rhombohedral ScTaC$_{2}$ (space group R3m) | DFT (PBEsol) | E$_{form}$ -0.36 eV per atom
CsCl-type PdCu | DFT (r2SCAN) | E$_{form}$ -0.13 eV per atom [measured: formation enthalpy -25.3 kJ/mol]
NaBeAs (space group P-6m2) | DFT (PBEsol) | E$_{form}$ -0.36 eV per atom
Tl4GeBi2S (space group I-42m) | DFT (r2SCAN) | E$_{form}$ 0.13 eV per atom
trigonal CsSnSb (space group P3m1) | DFT (PBEsol) | E$_{form}$ -0.36 eV per atom
W2P3 (space group P63/mmc) | HSE06+D3(BJ) | E$_{form}$ -0.20 eV per atom
rhombohedral Co$_{4}$AsP$_{3}$SeS$_{3}$ (space group R3) | PET-OMat-S (machine-learned potential) | E$_{form}$ -0.48 eV per atom
orthorhombic MgZn$_{3}$SeS$_{2}$Te (space group Amm2) | DFT (PBEsol) | E$_{form}$ -0.79 eV per atom
hexagonal Au$_{2}$Cu$_{3}$In (space group P-62m) | PET-MAD-S 1.6 (machine-learned potential) | E$_{form}$ 0.01 eV per atom
hexagonal Ba$_{3}$Ca$_{3}$Sr$_{2}$Ta$_{4}$O$_{18}$ (space group P-6) | DFT (r2SCAN) | E$_{form}$ -3.25 eV per atom
orthorhombic Na$_{2}$AuAs (space group Cmcm) | rSCAN (remark: doubtful: it includes the strain energy of another functional's geometry) | E$_{form}$ -0.58 eV per atom
cubic VNi (space group Pm-3m) | DFT (PBEsol) | E$_{form}$ 0.02 eV per atom
cubic Ta$_{6}$PdSb (space group Pm-3) | hybrid DFT (HSE06) (remark: doubtful: it includes the strain energy of another functional's geometry) | E$_{form}$ -0.13 eV per atom
Ba3STe2 (space group I4/mmm) | PBEsol+D3(BJ) | E$_{form}$ -1.88 eV per atom
rhombohedral YZr$_{2}$ (space group R-3m) | DFT (r2SCAN) | E$_{form}$ 0.11 eV per atom
tetragonal Zr$_{3}$Pd$_{4}$Sb$_{4}$ (space group I-42m) | MS1 | E$_{form}$ -0.89 eV per atom
Ga2In5P7 (space group Imm2) | r²SCAN+D4 (remark: doubtful: it includes the strain energy of another functional's geometry) | E$_{form}$ -0.39 eV per atom
orthorhombic Rb$_{2}$CuBr$_{3}$Cl (space group Amm2) | DFT (PBEsol) (remark: not the ground state) | E$_{form}$ -1.29 eV per atom
triclinic MgCdSi$_{2}$Sb$_{3}$As (space group P1) | DFT (r2SCAN) | E$_{form}$ -0.11 eV per atom
tetragonal AgInSn (space group I4mm) | BEEF-vdW | E$_{form}$ 0.04 eV per atom
tetragonal SnMg$_{3}$O$_{4}$ (space group P-4m2) | DFT (r2SCAN) | E$_{form}$ -2.26 eV per atom
orthorhombic BeCd$_{2}$HgSe$_{4}$ (space group Pmm2) | PET-OMAD-S+D3(BJ) (machine-learned potential) | E$_{form}$ -0.43 eV per atom
rhombohedral In$_{2}$GaAlAs$_{4}$ (space group R3m) | PET-OMAD-S+D3(BJ) (machine-learned potential) | E$_{form}$ -0.20 eV per atom
GaAlSe3 (space group Cmc21) | vdW-DF2 | E$_{form}$ -0.69 eV per atom
Cs2SrMgBr6 (space group Fm-3m) | r²SCAN+rVV10 | E$_{form}$ -2.27 eV per atom
tetragonal TiNiSi (space group P4/nmm) | MACE-MPA-0 (machine-learned potential) | E$_{form}$ -0.80 eV per atom
L10 PtPd (space group P4/mmm) | RPA@r²SCAN | E$_{form}$ -0.03 eV per atom
monoclinic SrSnS$_{3}$ (space group C2/m) | vdW-DF-cx | E$_{form}$ -1.33 eV per atom
monoclinic MoW$_{3}$O$_{12}$ (space group Cm) | DFT (r2SCAN) | E$_{form}$ -2.25 eV per atom
orthorhombic In$_{5}$As$_{2}$PSO$_{2}$ (space group Pmm2) | DFT (PBEsol) | E$_{form}$ -0.49 eV per atom
hexagonal Ti$_{3}$SnN$_{2}$ (space group P6$_{3}$/mmc) | optB88-vdW (remark: doubtful: it includes the strain energy of another functional's geometry) | E$_{form}$ -1.41 eV per atom
ZnSnF6 (space group Fm-3m) | DFT (r2SCAN) | E$_{form}$ -2.67 eV per atom